Within HSE06 hybrid DFT, CoMnPN$_{3}$ (Cc) is found to have a calculated band gap of 3.0 eV. When RbCd(CO3)F (P-6c2) is measured, the band gap is 5.35 eV (optical absorption edge). Within HSE06 hybrid DFT, RbCd(CO$_{3}$)F (P$\bar{6}$c2) is found to have a calculated band gap of 5.0 eV. Within DD-RSH-CAM with spin-orbit coupling, Rb$_{2}$Hg$_{3}$Se$_{4}$ (Ibam) is found to have a calculated band gap of 2.6 eV. In the lab, RbCaF3 (Pm-3m) shows a band gap of 10.9 eV. RbCaF$_{3}$ (Pm$\bar{3}$m) was studied in HSE06 hybrid DFT, where its calculated band gap equals 8.6 eV.